DFT results

LDA run on MgCdHgZnTe4 (space group I-4) finished: mean atomic volume = 31.4 Å³ per atom
PBE run on cubic Cs3Sb (space group Fm-3m) finished: mean atomic volume = 51.1 Å³ per atom
PET-OMat-S (machine-learned potential) run on Ta2NbC3 (space group C2/m) finished: mean atomic volume = 11.3 Å³ per atom
SevenNet-0 (machine-learned potential) run on CdV2O6 (space group C2/m) finished: mean atomic volume = 14.7 Å³ per atom; vs experimental value: volume 12.01 Å³/atom (diffraction)
r2SCAN run on TiVGe4 (space group F222) finished: mean atomic volume = 15.1 Å³ per atom
PBEsol run on Ta2NbWO8 (space group P-1) finished: mean atomic volume = 11.5 Å³ per atom
MACE-MPA-0+D3(BJ) (machine-learned potential) run on CdCl2-type NiI2 (space group R-3m) (remark: not the ground state) finished: mean atomic volume = 28.2 Å³ per atom
MEAM (force field) run on SiC3 (space group Fmm2) (remark: doubtful: it relaxed to a cell whose proportions differ from the given one's by over 8%) finished: mean atomic volume = 7.7 Å³ per atom